CdIn2TeSSe2 [P1] / DFT (r2SCAN) / mean separation ⟨d⟩ between tellurium and its 3 closest neighbors: 2.803 Å
Pb2MgSnTe4 [R3m] / DFT (PBEsol) / mh* (harmonic average over directions): 0.121 m_0
CdAu2F8 [C2/m] / hybrid DFT (HSE06) / theoretical energy gap: 3.78 eV
Si3CGe2 [I-4m2], -1.2% uniaxial strain along [110] / DFT (r2SCAN) / frequency of the lowest Γ-point optical mode (negative values denote imaginary frequencies): 99.59 1/cm
VAu [P4/mmm] / PBEsol+DMFT / maximum dynamically screened moment of a d shell in the paramagnetic state: 1.064 μB / largest instantaneous d-shell moment m_inst: 2.245 μB / quasiparticle mass enhancement: 1.993
Sc2InGaN4 [P2/m], +2.4% biaxial strain in the (001) plane / DFT (LDA) / theoretical energy gap: 1.21 eV
Hf3CO2 [Immm], -2% biaxial strain in the (001) plane / HISS+SOC / average DOS within approximately ±0.2 eV of the Fermi level: 0.199 states/eV per atom / strain-induced change in total energy: 13.81 meV atom⁻¹ / average of the two in-plane principal stresses (tension taken as positive): -9.065 GPa
Ga2SiS [I-42d], +2% uniaxial strain along [100], other dimensions held / r²SCAN-L / strain-induced change in total energy: 2.145 meV atom⁻¹ / applied uniaxial stress (σ > 0 for tension): 1.933 GPa
MnP-type VS, +1% biaxial strain in the (001) plane / hybrid DFT (HSE06) / cell volume per atom: 13.5 Å3/atom [experiment: unstrained VS (Pnma): volume = 14.11 Å³/atom (diffraction)]
Ga2AlP2As [Cm] / optB88-vdW (remark: doubtful: it includes the strain energy of another functional's geometry) / enthalpy of formation: -0.49 eV per atom
Nb5Co [P2/m] / hybrid DFT (HSE06) / cell volume per atom: 16.5 Å3/atom
Ca3SeC3 [Cmmm], +1.5% uniaxial strain along [010] / MS1 / strain-induced change in total energy: 2.317 meV atom⁻¹ / applied uniaxial stress (σ > 0 for tension): 2.450 GPa
Ga4S4TeSe [Imm2], on the lattice of Al4S4TeSe / DFT (r2SCAN) / frequency of the lowest Γ-point optical mode (negative values denote imaginary frequencies): 55.34 1/cm / mean clamped-ion dielectric constant: 5.448 / polarization-averaged long-wavelength refractive index: 2.334
Fr2MgH4 [I4/mmm] / hybrid DFT (HSE06) / me*: 0.38 m_0
Y3SbBi2 [P-3m1] / DFT (PBEsol) / enthalpy of formation: -1.04 eV per atom
SrCa2Te3 [Immm] / AFQMC / cohesion energy: 4.009 eV per atom
Cd2Al2S2Se3 [P-3m1] / r²SCAN+D3(BJ) / enthalpy of formation: -0.94 eV per atom
NaCl-type LaO / LAK / cell volume per atom: 17.8 Å3/atom
SbInSe2 [R3m], on the lattice of AlInSe2 / DFT (PBEsol) / average DOS within approximately ±0.2 eV of the Fermi level: 0.287 states/eV per atom / Fermi velocity averaged over the Fermi surface: 8.175 10⁵ m/s
BaHgSe2 [Amm2] / DFT (PBEsol) / frequency of the lowest Γ-point optical mode (negative values denote imaginary frequencies): 25.46 1/cm
LaCuSe2 [C2/m] / PET-OMAD-S (machine-learned potential) / incompressibility: 46 GPa
Fr2CuF5 [P4/mmm] / DFT (r2SCAN) / frequency of the lowest Γ-point optical mode (negative values denote imaginary frequencies): 43.60 1/cm
Ba2BiTaO6 [C2/m], -1% uniaxial strain along [001] / DFT (r2SCAN) / frequency of the lowest Γ-point optical mode (negative values denote imaginary frequencies): 48.55 1/cm / mean clamped-ion dielectric constant: 5.130 / polarization-averaged long-wavelength refractive index: 2.265
SrYCuSe3 [Cmcm] / PET-OMat-S (machine-learned potential) / incompressibility: 48 GPa